With r²SCAN+D3(BJ)-ATM, we obtain for ilmenite-type calcium stannate (-1% uniaxial strain along [11-20]) an average volume per atom of 13.2 Å^3/atom. As measured, unstrained CaSnO3 (R-3) has a volume of 13.29 Å³/atom (diffraction). With r²SCAN+rVV10, we obtain for ordered K₀.₅Na₀.₅AlSi (P4mm, No. 99) a computed band gap Eg of 0.00 eV. With r²SCAN, we obtain for ordered Sn₀.₆Si₀.₃Ge₀.₁ (R3m, No. 160) (+1% uniaxial strain along [11-20]) a length of lattice vector a of 4.346 Å, a c-axis lattice parameter of 53.22 Å, a density of 4.941 g/cc, a ⟨dNN⟩ of 2.592 Å, a d_min(Sn–first shell) of 2.594 Å and a largest Sn–ligand distance in the first coordination shell of 2.846 Å. Calculations on ZrTe2 (R-3m) (at 1.5 GPa) with HSEsol yield a computed band gap Eg of 0.00 eV. Calculations on Ag₂In₂SnSb (P4̄m2, No. 115) with MACE-MPA-0 (machine-learned potential) (remark: without LO-TO splitting) yield a highest Γ-point phonon frequency of 121 cm^-1. Calculations on CsCl₂ (I4/mmm, No. 139) (-0.5% uniaxial strain along [100]) with MACE-MPA-0 (machine-learned potential) yield an average volume per atom of 42.8 Å^3/atom. Calculations on SbAsP₂ (Cm, No. 8) with r²SCAN+D4 yield an average volume per atom of 25.6 Å^3/atom. With LAK, we obtain for W4Cu3 (P6/mmm) a computed band gap Eg of 0.00 eV. With LDA, we obtain for Ag2CdGeS4 (I-42m) an average volume per atom of 21.7 Å^3/atom. Calculations on AgAu3In8 (Pm-3m) with OFR2 (remark: doubtful: it includes the strain energy of another functional's geometry) yield a ΔEf of -0.23 eV/atom. With GGA-PBEsol, we obtain for BaCaCO₃F₂ (P6₃/mmc, No. 194) a lowest zone-center optical phonon frequency (negative if imaginary) of 57.01 cm^-1, an average ε∞ of 2.889, a long-wavelength refractive index n∞ averaged over polarisation directions of 1.700 and a birefringence (ne − no) of -0.100. Calculations on PtRhCuAl3 (I4/mmm) with HSEsol yield a DOS within ~0.4 eV of EF of 0.300 states/eV per atom and a Γ-point frequency of the computational cell's topmost phonon branch of 347.4 cm^-1. Calculations on HfW₂VC₄ (I4/mmm, No. 139) with PET-MAD-S 1.6 (machine-learned potential) yield an average volume per atom of 10.4 Å^3/atom. Calculations on Si₄C₃Ge (Pmm2, No. 25) (at 12 GPa) with r²SCAN (remark: without LO-TO splitting) yield a highest Γ-point phonon frequency of 868 cm^-1. Calculations on ordered Sn₀.₄Si₀.₄Ge₀.₂ (R3m, No. 160) (-1.6% uniaxial strain along [0001]) with r²SCAN (remark: without LO-TO splitting) yield a highest Γ-point phonon frequency of 416 cm^-1. Calculations on PoCl (C2/m, No. 12) with r²SCAN+D3(BJ) yield an average volume per atom of 30.9 Å^3/atom. Calculations on InHgBi₂Sb₂ (Pm, No. 6) with SOGGA yield an average volume per atom of 28.7 Å^3/atom. With rVV10, we obtain for ZrVI6 (P-31m) (remark: not the ground state) a GH of 8.88 GPa, a VRH-averaged elastic modulus E of 22.48 GPa, an elastic stiffness coefficient c11 of 27.65 GPa, an elastic stiffness coefficient c12 of 7.85 GPa, an elastic stiffness coefficient c13 of 6.95 GPa and an elastic stiffness coefficient c33 of 49.69 GPa. Calculations on VMo3 (Fm-3m) with HSE06 (remark: without LO-TO splitting) yield a highest Γ-point phonon frequency of 293 cm^-1. With GGA-PBEsol, we obtain for VMg₃Se₄ (P4̄3m, No. 215) an elastic stiffness coefficient c44 of 5.52 GPa, a maximum local spin moment of 2.306 μ_B, a Voigt-Reuss-Hill Poisson ratio ν_VRH of 0.360, a longitudinal sound speed in the polycrystalline material of 3.082 km s⁻¹, a transverse sound velocity vt of the polycrystalline aggregate of 1.441 km s⁻¹ and a θD from the mean sound velocity of 159.4 K. Calculations on YMn2Ga2C (P4/mmm) (-3% uniaxial strain along [100]) with r²SCAN yield a lowest zone-center optical phonon frequency (negative if imaginary) of 142.5 cm^-1. Calculations on PbSn₅Se₆ (C2/m, No. 12) with HSE06 yield a ΔEf of -0.43 eV/atom. With GGA-PBEsol, we obtain for Tl3TaTe4 (I-43m) a Voigt-Reuss-Hill Poisson ratio ν_VRH of 0.376, a longitudinal sound speed in the polycrystalline material of 1.931 km s⁻¹, a transverse sound velocity vt of the polycrystalline aggregate of 0.860 km s⁻¹ and a θD from the mean sound velocity of 88.97 K. Calculations on copper iron selenide (CuFeSe₂) (P4̄m2, No. 115) with r²SCAN-L (remark: not the ground state; doubtful: it includes the strain energy of another functional's geometry) yield a ΔEf of -0.21 eV/atom.